{"compound": "A15 V3Si", "method": "hybrid DFT (HSE06)", "magnetic moment [μB per atom]": 0.12}
{"compound": "titanium silicide (Ti5Si3)", "space_group": "P63/mcm", "method": "r2SCAN+D3", "lattice constant a [Å]": 7.403, "lattice constant c [Å]": 5.069, "experiment": "a = 7.448 Å (Mn5Si3 type)"}
{"compound": "cesium dysprosium cadmium selenide (CsDyCdSe3)", "space_group": "Cmcm", "method": "B3LYP", "volume [Å³ per atom]": 34.4, "experiment": "volume 31.00 Å³/atom (153 K, diffraction)"}
{"compound": "LuAu2 intermetallic", "space_group": "I4/mmm", "method": "r2SCAN+rVV10, corrected for spin-orbit coupling", "formation energy [eV per atom]": -0.93}
{"compound": "TmAu3 intermetallic", "space_group": "Pmmn", "method": "r2SCAN+D4", "formation energy [eV per atom]": -0.79}
{"compound": "hafnium germanide (Hf3Ge2)", "space_group": "P4/mbm", "method": "DFT-PBEsol", "lattice constant a [Å]": 7.086, "lattice constant c [Å]": 3.648, "experiment": "a = 7.06, c = 3.72 Å (U3Si2 type)"}
{"compound": "YCu", "space_group": "Pm-3m", "method": "MS2", "volume [Å³ per atom]": 20.6}
{"compound": "BaGa2Ge2O8", "space_group": "P21/c", "method": "r2SCAN+D4", "formation energy [eV per atom]": -2.24}
{"compound": "zinc-blende AlP", "method": "PET-OMATPES (a learned potential that was trained on r2SCAN), at its own relaxed structure and not DFT's", "volume [Å³ per atom]": 20.5}
{"compound": "cubic NbC", "method": "revTPSS", "remark": "the same as its TO mode, since it is a metal in this method", "LO phonon at Γ [cm⁻¹]": 547}
{"compound": "spinel CdCr2Se4", "space_group": "Fd-3m", "method": "MS2", "formation energy [eV per atom]": -0.74}
{"compound": "YBCO-124 (Ba2YCu4O8)", "method": "vdW-DF2", "lattice constant a [Å]": 3.989, "lattice constant b [Å]": 28.214, "lattice constant c [Å]": 3.938, "experiment": "a = 3.868, b = 27.15, c = 3.834 Å (11 K, diffraction, on the paper's own axes)"}